{"compound": "ordered In0.5Al3.5NP3", "space_group": "Pmm2", "method": "r2SCAN-L", "cell volume per atom [Å3/atom]": 18.0}
{"compound": "B2 NiTi", "system": "at a pressure of 16 GPa", "observed": "NiTi (P21/m) at ambient pressure: volume 13.68 Å³/atom (diffraction)", "method": "HSE", "cell volume per atom [Å3/atom]": 12.2}
{"compound": "Cu2InMnSe4", "space_group": "I-42m", "method": "MACE-MPA-0 (machine-learned potential)", "cell volume per atom [Å3/atom]": 24.0}
{"compound": "TaRhCu4", "space_group": "F-43m", "method": "HSE", "cell volume per atom [Å3/atom]": 12.7}
{"compound": "V3Ru2Fe2", "space_group": "C2/m", "system": "spins parallel", "method": "rVV10", "remark": "doubtful", "cell volume per atom [Å3/atom]": 13.1}
{"compound": "Cs2KV2F9", "space_group": "P63/mmc", "method": "PBE+U", "cell volume per atom [Å3/atom]": 18.9}
{"compound": "LaBiO4", "space_group": "C2/c", "system": "ε_[010] = -1%, uniaxial", "method": "r²SCAN", "cell volume per atom [Å3/atom]": 14.8}
{"compound": "Ag2Sc2Te3Se", "space_group": "Pc", "method": "PET-OMAD-S (machine-learned potential)", "cell volume per atom [Å3/atom]": 31.0}
{"compound": "ordered Mg2Sc3Hf0.5Zr0.5", "space_group": "I4/mmm", "system": "-1% biaxial strain parallel to (001)", "method": "PET-MAD-S 1.6 (machine-learned potential)", "cell volume per atom [Å3/atom]": 23.5}
{"compound": "CaMgGa2Al", "space_group": "I-4m2", "method": "GGA-PBEsol", "cell volume per atom [Å3/atom]": 20.6}
{"compound": "ordered Cd0.2Hg0.4Zn0.4S", "space_group": "R3m", "method": "r²SCAN", "cell volume per atom [Å3/atom]": 23.2}
{"compound": "MgNiO2", "space_group": "Pmmm", "method": "HSE", "cell volume per atom [Å3/atom]": 9.1}